Calculated properties

With SevenNet-0 (machine-learned potential), we obtain for Co2IrRh in R-3m a mean atomic volume of 12.6 A^3/atom. With PET-MAD-S 1.6 (machine-learned potential), we obtain for Ir3La in R-3m (+0.8% biaxial strain in the (0001) plane) a strain energy of 1.813 meV/atom and an average of the two in-plane principal stresses (tension taken as positive) of 1.932 GPa. When FeNi (alloy, Fm-3m) is measured, the Debye temperature is 419 K (from elastic constants, from low-temperature single-crystal elastic constants). With DFT (r2SCAN), we obtain for tetrataenite (FeNi) a polycrystalline longitudinal sound velocity of 5.917 km s⁻¹, a polycrystalline transverse sound velocity of 3.043 km s⁻¹ and a Debye temperature from elastic constants of 454.1 K. Experiment gives unstrained GaInO3 (P63/mmc) a volume of 11.42 Å³/atom (diffraction). With DFT (PBEsol), we obtain for GaInO3 in Cm (-2% uniaxial strain along [010]) a mean atomic volume of 11.8 A^3/atom. Calculations on Nb2O10SbV in Pm with DFT (r2SCAN) yield a ΔH_f of -2.39 eV atom⁻¹. Experiment gives HfN (Fm-3m) a volume of 11.53 Å³/atom (diffraction). Calculations on delta-hafnium nitride with r2SCAN+SOC yield a mean atomic volume of 11.6 A^3/atom. Calculations on rock salt yttrium monosulfide with DFT (PBEsol) yield a density of states within about 0.2 eV of the Fermi energy of 0.458 states/eV per atom and an average electron speed at the Fermi level of 8.675 10⁵ m/s. Calculations on WN in Fm-3m with rSCAN yield a density of states within about 0.2 eV of the Fermi energy of 0.634 states/eV per atom, an average electron speed at the Fermi level of 8.326 10⁵ m/s and a total energy per atom referenced to the wurtzite (B4) structure of 414.8 meV/atom. Calculations on Ga2SeTe3Tl2 in Cmmm with DFT (PBEsol) yield a ΔH_f of -0.40 eV atom⁻¹. Calculations on GeO4Si in I41md with rigid-ion Morse (force field) yield a mean atomic volume of 8.9 A^3/atom. Calculations on Br6CdCs2Pb in Fm-3m with PET-OMat-S (machine-learned potential) yield a mean atomic volume of 39.1 A^3/atom. Calculations on S2Se3Te3Zr4 in P3m1 with r2SCAN+rVV10 yield a density of states within about 0.4 eV of the Fermi energy of 0.317 states/eV per atom.